Simulation summary

Ga2Fe3Mn4(0 0 1) (space group #2)
functional: DFT-r2SCAN
work function: 4.2 eV

Pt5Ge (space group #12)
functional: DFT-r2SCAN
Wulff shape elongation: 1.02
Wulff shape flatness: 1.09
percentage area of the main crystallographic form in the equilibrium habit: 18.6 %
average surface energy of the equilibrium crystal shape: 1.53 J/m²
formation energy of a 5 nm nanoparticle: -0.012 eV per atom
sphericity of the equilibrium crystal shape: 0.95

MgLa3N (space group #221)
functional: DFT-r2SCAN
bulk modulus B: 58 GPa

Ga26SbN27 (space group #225)
functional: r2SCANh
cell volume per atom: 10 Å³/atom

Ta3YN6 (space group #11)
functional: DFT-r2SCAN
cell volume per atom: 11 Å³/atom

CoNa4O3 (space group #9)
functional: r2SCAN+rVV10
cell volume per atom: 14 Å³/atom
expt.: volume 14.67 Å³/atom (diffraction)

praseodymium orthovanadate (space group #141)
functional: DFT-r2SCAN
formation energy from the elements: -3.2 eV per atom

Ir7HoSr24O48 (space group #2)
functional: DFT-HSE06
remark: 4f levels left out
calculated bandgap: 0.0 eV

Ho2Mn2Co15 (space group R-3m), (10-11) surface
functional: RPBE
H adsorption energy (RPBE): -0.13 eV
S adsorption energy (RPBE): -1.945 eV
DFT-RPBE ΔΔE_ads(H − S): 1.82 eV

A-site-ordered perovskite Mn4Cu3NdO12
functional: DFT-r2SCAN
remark: 4f moments left out; the magnetic order is undecided
maximum local moment m_max: 2.72 μ_B
net magnetization: 0.61 T
absolute spin polarisation at the Fermi level: 100 %

Bi4O7(1 1 0) (space group #2)
functional: r2SCAN+rVV10
depth of the conduction band minimum below the vacuum level in semilocal DFT: 3.40 eV
E_vac − E_VBM (semilocal DFT): 4.90 eV

V5Si4 (space group P41212), (110) surface
functional: DFT-PBEsol
surface energy σ: 2.0 J/m²

GaCoZr (space group #74)
functional: DFT-r2SCAN
formation energy from the elements: -0.4 eV per atom

SnCu8Sr7O16 (space group #5)
functional: r2SCAN+U
modulus of rigidity (G): 47 GPa
E: 124 GPa

indium disilicate (space group #12)
functional: DFT-r2SCAN
modulus of rigidity (G): 69 GPa
E: 182 GPa

pyrochlore yttrium dititanate (space group #227)
functional: SCAN
formation energy from the elements: -3.7 eV per atom
expt.: formation enthalpy -3874 kJ/mol, or -3.65 eV/atom (298 K)